Zn6Hg2S6TeSe [Pm, monoclinic] by MACE-MPA-0+D3(BJ) (machine-learned potential) → volume 22.0 Å³ per atom
Os2KCsF12 [R-3m, rhombohedral] by SevenNet-0 (machine-learned potential) → volume 17.9 Å³ per atom
W2TaTi [F-43m, cubic] by PBEsol → volume 16.0 Å³ per atom
SnMg2SiAs4 [I-4, tetragonal] by MACE-MPA-0 (machine-learned potential) → volume 26.1 Å³ per atom
Sr2BiSbO2Te3 [Cm] by PBEsol → volume 27.0 Å³ per atom
Rh6Nb7 [R-3m, rhombohedral] by r2SCAN → volume 16.1 Å³ per atom
Rh2Co2Hg2AlGa [P-4m2] by PBEsol → volume 14.3 Å³ per atom
HgS [P42/mnm] by r2SCAN+D3(BJ) → volume 26.9 Å³ per atom [expt.: HgS (F-43m): volume = 25.05 Å³/atom (diffraction)]